Calculated properties

ordered In<sub>0.2</sub>Ga<sub>0.8</sub>P<sub>0.4</sub>As<sub>0.6</sub> (R3m), at 3 GPa
functional: DFT (r2SCAN)
calculated band gap: 1.25 eV

chalcopyrite zinc germanium diarsenide (I-42d)
functional: LAK
calculated band gap: 0.66 eV
measured: band gap 1.15 eV (chalcopyrite, at Γ)

calcium disulphide (Cmcm)
functional: hybrid DFT (HSE06)
calculated band gap: 1.58 eV

K<sub>2</sub>O<sub>3</sub>Pd (C2/m)
functional: GW (G₀W₀@r2SCAN)
calculated band gap: 2.01 eV

AlPdTe<sub>4</sub> (C2/m), -0.8% biaxial strain in the (001) plane
functional: hybrid DFT (HSE06)
calculated band gap: 0.00 eV

Ag<sub>2</sub>CaGaGe (I4mm), on the lattice of SrAg2GaGe
functional: LDA+U
calculated band gap: 0.00 eV

ClCsK<sub>2</sub>O (P4/mbm), on the lattice of RbK2OCl
functional: hybrid DFT (HSE06)
calculated band gap: 1.85 eV

GeMnRhTi (F-43m), +0.8% biaxial strain in the (001) plane
functional: hybrid DFT (HSE06)
calculated band gap: 0.96 eV

Ga<sub>4</sub>InMgS<sub>8</sub> (F-43m)
functional: HSE12s
calculated band gap: 0.00 eV

ordered CdPbS<sub>0.5</sub>Te<sub>1.5</sub> (P3m1), on the lattice of Cd2Hg2STe3
functional: DFT (r2SCAN)
calculated band gap: 0.82 eV

ordered Ge<sub>0.5</sub>Si<sub>0.5</sub>C (P-4m2)
functional: DFT (PBEsol)
calculated band gap: 1.38 eV

Br<sub>3</sub>ClCsCu<sub>2</sub>Tl (P1), +1.2% biaxial strain in the (001) plane
functional: hybrid DFT (HSE06)
calculated band gap: 3.85 eV

AgAl<sub>2</sub>Zr<sub>2</sub> (P4/mbm)
functional: HISS
calculated band gap: 0.00 eV

ruthenium monosilicide (C2/m)
functional: hybrid DFT (HSE06)
calculated band gap: 0.00 eV
measured: RuSi (P213): band gap 0.26 eV (electrical transport)

Ag<sub>8</sub>Al (I4/mmm), -3% biaxial strain in the (110) plane
functional: hybrid DFT (HSE06)
calculated band gap: 0.00 eV

L21 Fe<sub>2</sub>MnSi, +1.5% uniaxial strain along [001], other dimensions held
functional: hybrid DFT (HSE06)
calculated band gap: 0.00 eV